Calculated properties

crystal & symmetry & case & method & remark & V/N [Å3/atom] & lab value \\
\hline
La₂Zn₃InAl₄ & Amm2 & - & MACE-MPA-0 (machine-learned potential) & - & 21.2 & - \\
Sc₃Rh₂Pt & P4/mmm & - & r2SCAN meta-GGA & - & 16.9 & - \\
B₄P₃Sb & P3m1 & +1% uniaxial strain along [1-100] & DFT (PBEsol) & - & 13.1 & - \\
Sr₂BiNbO₆ & R-3 & - & DFT (PBEsol) & - & 14.6 & - \\
Cd₃HgZn₂Te₅Se & Cm & - & optPBE-vdW & - & 33.3 & - \\
InGa₂NAs₂ & Cm & - & DFT (PBEsol) & - & 19.8 & - \\
KLu₂NbO₆ & R3 & - & MACE-MPA-0 (machine-learned potential) & - & 14.4 & - \\
Ag2MgSnCl6 & R3 & - & DFT (PBEsol) & - & 23.8 & - \\
Ba3Sc4O9 & R-3 & - & rigid-ion Morse (force field) & - & 14.6 & - \\
ordered Mg₀.₅Zn₀.₅S & Pmc2₁ & - & Hartree-Fock & - & 22.6 & - \\
AlAs & - & - & DFT (PBEsol) & - & 22.9 & volume = 22.67 Å³/atom (diffraction) \\
ordered In₀.₄Ga₀.₆As₀.₈Sb₀.₂ & Cm & - & r2SCAN+D3(BJ)-ATM & - & 25.8 & - \\
Hf3ScP4 & P3m1 & - & r2SCAN+rVV10 & - & 18.1 & - \\
Mg2HfZrN4 & P2/m & +1.2% biaxial strain in the (010) plane & DFT (PBEsol) & - & 11.5 & - \\
ordered MnCo₂In₁.₅Ga₁.₅ & I4/mmm & - & HSEsol & doubtful & 14.9 & - \\
Cs2GeF6 & Fm-3m & - & SevenNet-l3i5 (machine-learned potential) & - & 21.5 & volume = 20.18 Å³/atom (diffraction) \\
Sc₂S & P-3m1 & +3.6% uniaxial strain along [1-100] & WC & - & 20.5 & - \\
Ba₃LaO₄ & C2/m & -4.5% biaxial strain in the (001) plane & r2SCAN meta-GGA & - & 18.9 & - \\
ordered MoSn₁.₅Si₀.₅ & Fmm2 & - & r2SCAN meta-GGA & - & 19.4 & - \\
Cd3ZnSeTe3 & R3m & -0.75% biaxial strain in the (10-10) plane & Stillinger-Weber (force field) & - & 30.6 & - \\
MgZrPdAl & F-43m & - & MS2 & - & 17.7 & - \\
Ta₂ZrWC₂ & P3m1 & - & DFT (PBEsol) & - & 13.9 & - \\
VWNbRu & F-43m & - & PET-OMAD-S (machine-learned potential) & - & 14.8 & - \\
W₃S₈O & Cmmm & at 4 GPa & r2SCAN meta-GGA & - & 25.2 & - \\
xenotime-type LuPO₄ & - & at 8 GPa & BEEF-vdW & - & 11.3 & LuPO4 (I41/amd) at ambient pressure: volume = 11.40 Å³/atom (diffraction) \\
Ge₃PO₄F₃ & P1 & - & DFT (PBEsol) & doubtful & 16.6 & - \\
YNbP2 & R-3m & - & DFT (PBEsol) & - & 18.3 & - \\
Ge₅Si₂C & Cmm2 & - & r2SCAN meta-GGA & - & 18.8 & - \\
ZrPt₂S₂Te₄ & P3m1 & +1.5% biaxial strain in the (0001) plane & r2SCAN+rVV10+SOC & - & 24.4 & - \\
Hf₅Zn & P4/mmm & - & r2SCAN meta-GGA & - & 21.0 & - \\
Y2AlSi2 & Immm & - & PET-OMAD-S (machine-learned potential) & - & 19.8 & volume = 20.17 Å³/atom (diffraction) \\
Al₂BP₃ & Imm2 & - & DFT-LDA & - & 17.0 & - \\